Calculations on monoclinic molybdenum dichloride dioxide (space group Cc) with B1WC yield a theoretical lowest direct bandgap of 3.245 eV.

With HISS+SOC, we obtain for orthorhombic Na$_2$HgSiS$_2$Se$_2$ (space group Fmm2) a theoretical lowest direct bandgap of 2.710 eV.

Measurements on NaAlMo2O8 (monoclinic, C2/c) find an optical gap of 4.5 eV (ceramic, diffuse reflectance). Calculations on trigonal sodium aluminum molybdate (space group P-3m1) with HSE06 hybrid DFT yield a theoretical lowest direct bandgap of 5.608 eV.

Experimentally, SnO2 (Pbcn) has a band gap of 3.74 eV (film, optical transmission). With DFT (PBEsol), we obtain for α-PbO2-type tin dioxide (space group Pbcn) (strained +3.6% in shear between [010] and [100]) a theoretical lowest direct bandgap of 1.259 eV.

Calculations on trigonal In$_4$GaAlN$_6$ (space group P3m1) with BLYP yield a theoretical lowest direct bandgap of 0.340 eV.

Experiment gives unstrained AgGaS2 (I-42d) a band gap of 2.73 eV (direct). Calculations on AgGaS2 (space group I-42d) (on the lattice of AgInS2) with mTASK yield a theoretical lowest direct bandgap of 2.023 eV.

In experiments on SiO2 (P42/mnm), the optical gap is 8.75 eV (single crystal, 290 K, optical absorption threshold). With HSE06 hybrid DFT, we obtain for orthorhombic silica (space group Pnma) a theoretical lowest direct bandgap of 8.214 eV.

With DFT-LDA, we obtain for BeB2C2 (space group Pnnm) a theoretical lowest direct bandgap of 1.743 eV.

With optPBE-vdW, we obtain for IrSF (space group P3m1) (at 2 GPa) a theoretical lowest direct bandgap of 1.898 eV.

As measured, ZnSe0.5Te0.5 (alloy, F-43m) has a band gap of 2.3 eV. Calculations on orthorhombic Zn$_2$SeTe (space group Pmn2$_1$) with r2SCAN meta-GGA yield a theoretical lowest direct bandgap of 1.473 eV.

In experiments on unstrained Si3N4 (Fd-3m), the band gap is 5.05 eV. Calculations on cubic silicon nitride (+1% equibiaxial strain in (111)) with sX-LDA yield a theoretical lowest direct bandgap of 4.331 eV, an E(ε) − E(0) of 4.383 meV atom⁻¹ and a ⟨σ$_∥$⟩ (tension positive) of 9.157 GPa.

Calculations on NaAuO2 (space group C2/m) with mBJ yield a theoretical lowest direct bandgap of 3.010 eV.